Calculated properties

compound, space group, system, expt., theory, result
ZnBr3Cl, P2_1/m, -, -, "r2SCAN, of the electrons alone, at long wavelengths", birefringence Δn 0.453; refractive index n 1.991
monoclinic NiP2, C2/c, -, -, r2SCAN, high-frequency dielectric constant ε∞ (r2SCAN) 21.81
intermetallic Na2Ag2Sn, R-3m, -, -, r2SCAN, spectral bandwidth of optical hyperbolicity 0.00 eV; CIELAB chroma C*ab 14; CIELAB lightness 77; a* (redness/greenness) 8; CIELAB yellow-blue coordinate b* 12; lowest plasma energy ħω_p over all polarisations 3.86 eV
PbCaTeO6, P312, -, -, r2SCAN, conduction-band effective mass 0.44 m_0
potassium silver iron fluoride (K2AgFeF6), Fm-3m, -, -, r2SCAN+U, crystallographic density Dx 3.75 g/cc; energy relative to the most stable decomposition products 17 meV per atom
TiSnF6, R-3, -, -, r2SCAN+rVV10, calculated Eg^dir 3.61 eV
lithium aluminum antimonide (Li2AlSb), F-43m, -, -, PBEsol, volume per atom 19.9 Å³ per atom
lithium titanium tungsten oxide (Li2TiWO6), Pc, -, -, HSE06, calculated band gap 4.21 eV
barium lead lanthanum fluoride (BaPbLaF7), Imm2, -, -, r2SCAN, crystallographic density Dx 6.44 g/cc; energy relative to the most stable decomposition products 39 meV per atom; cohesive energy 5.29 eV atom⁻¹
barium bismuth tantalum oxide (Ba2BiTaO6), R-3, start: r²SCAN, "Ba2BiTaO6 (R-3): band gap = 3.2 eV (film, 40 nm, optical absorption)", G0W0@r2SCAN, smallest direct quasiparticle gap from G0W0 on top of r2SCAN 4.02 eV; G₀W₀/r²SCAN gap difference Eg(direct) − Eg(fundamental) 0.04 eV
CaCdO2, R-3m, -, "Cd0.5Ca0.5O (alloy, Fm-3m): optical gap = 2.83 eV", HSE06, calculated band gap 3.36 eV
lithium hafnium oxide (Li2HfO3), C2/m, -, "Li2HfO3 (monoclinic, C2/c): formation enthalpy = -1774 kJ/mol (298 K)", r2SCAN+rVV10, formation energy per atom -3.01 eV atom⁻¹